Computed values

formula	space group	system	functional	result	experimental value
TaNb2C3	P-6m2	-	GGA-PBEsol	mass per unit volume 9.833 g cm⁻³; mean distance to the closest neighbouring atom 2.256 angstrom; lattice parameter a 3.025 angstrom; cell length c 8.582 angstrom; avg. NN distance at the C site (6 neighbors) 2.258 angstrom	-
tetragonal ZrNiLa₂O₆	P4/mmm	-	GGA-PBEsol	mass per unit volume 6.844 g cm⁻³; mean distance to the closest neighbouring atom 2.097 angstrom; lattice parameter a 4.006 angstrom; cell length c 7.918 angstrom; avg. NN distance at the Zr site (6 neighbors) 2.019 angstrom	-
CaMgFeH6	F-43m	+1.5% biaxial strain in the (110) plane	GGA-PBEsol	mass per unit volume 2.791 g cm⁻³; mean distance to the closest neighbouring atom 1.748 angstrom; smallest first-neighbour distance of calcium 2.336 angstrom; distance from Ca to its farthest first-shell neighbor 2.388 angstrom; (110) out-of-plane strain -0.812 %	-
trigonal SnHfS₂Se₂	P3m1	-	PBE+D3(BJ)	mass per unit volume 6.117 g cm⁻³; mean distance to the closest neighbouring atom 2.610 angstrom; lattice parameter a 3.702 angstrom; cell length c 11.88 angstrom; avg. NN distance at the Sn site (6 neighbors) 2.640 angstrom	-
cubic Zn₈Cu₅	I4̄3m	-0.5% biaxial strain in the (001) plane	GGA-PBE	mass per unit volume 8.010 g cm⁻³; mean distance to the closest neighbouring atom 2.541 angstrom; smallest first-neighbour distance of copper 2.528 angstrom; distance from Cu to its farthest first-shell neighbor 2.840 angstrom; (001) out-of-plane strain 0.445 %	-
Ge2Pb5C5	P3m1	at 1 GPa	r²SCAN	mass per unit volume 9.039 g cm⁻³; mean distance to the closest neighbouring atom 2.155 angstrom; mean first-shell distance at the Pb site 2.332 angstrom	-
rhombohedral ordered Cs₀.₅Li₀.₅Ta₀.₅Nb₀.₅O₃	R3m	-	GGA-PBEsol	mass per unit volume 6.316 g cm⁻³; mean distance to the closest neighbouring atom 2.001 angstrom; lattice parameter a 5.697 angstrom; cell length c 14.30 angstrom; avg. NN distance at the Cs site (12 neighbors) 2.877 angstrom	-
Mo2S3Se	P3m1	-	PBE+D3(BJ)	mass per unit volume 5.685 g cm⁻³; mean distance to the closest neighbouring atom 2.422 angstrom; lattice parameter a 3.180 angstrom; cell length c 24.49 angstrom; avg. NN distance at the Mo site (6 neighbors) 2.432 angstrom	-
cubic cesium silver antimony chloride	-	-	GGA-PBEsol	mass per unit volume 3.988 g cm⁻³; mean distance to the closest neighbouring atom 2.859 angstrom; lattice parameter a 10.57 angstrom; avg. NN distance at the Sb site (6 neighbors) 2.639 angstrom	a = 10.664 Å (single crystal, 213 K, single-crystal X-ray diffraction)
trigonal Cu₂Li	P3̄m1	-	GGA-PBE	mass per unit volume 5.905 g cm⁻³; mean distance to the closest neighbouring atom 2.595 angstrom; lattice parameter a 2.599 angstrom; cell length c 6.442 angstrom; avg. NN distance at the Cu site (12 neighbors) 2.606 angstrom	-
orthorhombic Sn₂PdAg₅	Pmm2	-	GGA-PBE	mass per unit volume 9.752 g cm⁻³; mean distance to the closest neighbouring atom 2.904 angstrom; lattice parameter a 4.783 angstrom; unit-cell parameter b 5.969 angstrom; cell length c 5.268 angstrom; avg. NN distance at the Pd site (12 neighbors) 2.974 angstrom	-
trigonal GaAl₅Sb₆	P31m	-	GGA-PBE	mass per unit volume 4.299 g cm⁻³; mean distance to the closest neighbouring atom 2.690 angstrom; lattice parameter a 7.599 angstrom; cell length c 7.224 angstrom; avg. NN distance at the Sb site (4 neighbors) 2.694 angstrom	-
monoclinic Al₆TiTa	C2/m	-	GGA-PBEsol	mass per unit volume 5.205 g cm⁻³; mean distance to the closest neighbouring atom 2.695 angstrom; lattice parameter a 9.367 angstrom; unit-cell parameter b 3.817 angstrom; cell length c 7.639 angstrom; conventional unit cell angle β 114.1 degrees	-
rhombohedral Zn₂RbBO₃H₂	R32	-	r²SCAN	mass per unit volume 3.631 g cm⁻³; mean distance to the closest neighbouring atom 1.634 angstrom; lattice parameter a 4.944 angstrom; cell length c 17.95 angstrom; mean first-shell distance at the H site 1.569 angstrom	-
WCrS6	P4/mmm	-	GGA-PBEsol	mass per unit volume 3.769 g cm⁻³; mean distance to the closest neighbouring atom 2.260 angstrom; lattice parameter a 4.561 angstrom; cell length c 9.067 angstrom; avg. NN distance at the S site (2 neighbors) 2.276 angstrom	-
hexagonal Pt₅Lu	P6/mmm	-	GGA-PBEsol	mass per unit volume 18.17 g cm⁻³; mean distance to the closest neighbouring atom 2.707 angstrom; lattice parameter a 5.240 angstrom; cell length c 4.422 angstrom; avg. NN distance at the Lu site (18 neighbors) 3.294 angstrom	-